Formula  Symmetry  System  Functional  Remark  Result  observed
CdAl3SnAs5  P1, #1  -  r2SCAN meta-GGA  -  density 4.59 g/cm³; cohesive energy 3.39 eV/atom  -
CdInBr3  Pnma, #62  -  an optimally tuned hybrid (PBE-based)  -  tuned share of exact exchange at short range 40.9 %; spread of the Wannier function that it's tuned on 2.24 Å²  -
Nd3BeAlSe3S4  P63mc  -  r2SCAN meta-GGA  -  density 4.97 g/cm³; energy above competing phases -4 meV/atom  -
GeS2  Ibam  -  r2SCAN meta-GGA  -  formation energy -0.37 eV per atom  GeS2 (P21/c): formation enthalpy = -125 kJ/mol (at 298 K, by fluorine bomb calorimetry)
Mg2Al2S5  P-3m1, #164  -  r²SCAN+rVV10  -  density 2.44 g/cm³; energy above competing phases 29 meV/atom; cohesive energy 4.39 eV/atom  -
CrB2O6  I-42m, #121  -  r²SCAN+rVV10  -  bulk modulus 26 GPa  -
divanadium pentoxide (V2O5)  P6_3/m, #176  -  r²SCAN+D4  -  mean surface energy of the equilibrium shape 0.24 J/m²; share of the equilibrium shape on its main form of face 82 %; flatness of the equilibrium shape 1; elongation of the equilibrium shape 3.1; sphericity of the equilibrium shape 0.79; formation energy of a 5 nm particle -2.438 eV per atom  -
VGaAl2(112) slab  I4/mmm, #139  -  r²SCAN+rVV10  -  work function 4.39 eV  -
LaThGeSi3  Imm2  -  HSE06 hybrid DFT  -  density 6.78 g/cm³; energy above competing phases 41 meV/atom  -
La2WMoN6  R3, #146  -  r2SCAN meta-GGA  -  volume 13.1 Å³ per atom  -
TlCd2O2(BO3)  P2/m, #10  (011) face  r2SCAN meta-GGA  may be polar  surface energy 0.75 J/m²  -
Mo3GaSi5  Fmm2  -  r2SCAN meta-GGA  -  bulk modulus 208 GPa  -
Li2PoO4(100) slab  P4_122, #91  -  r2SCAN meta-GGA  -  ionization potential 6.89 eV  -
Ca3Sn2O7  Cmc21  -  HSE06 hybrid DFT  -  theoretical band gap 4.49 eV  -
sulvanite-type copper tantalum sulfide  -  carriers: holes  HSE06 hybrid DFT  -  hole mass in HSE06, in the lightest direction 1.02 mₑ; hole mass in HSE06, in the heaviest direction 1.02 mₑ; assured density-of-states mass of the holes in HSE06 1.27 mₑ; complexity factor of the holes in HSE06 1.4; assured complexity factor of the holes in HSE06 1.4; least vertical distance from the holes' band to the next, near its edge, in HSE06 0.04 eV  -
NiCo2Te6  C2/m, #12  -  r2SCAN meta-GGA  the magnetic order is undecided  net magnetic moment 0.09 μB per atom  -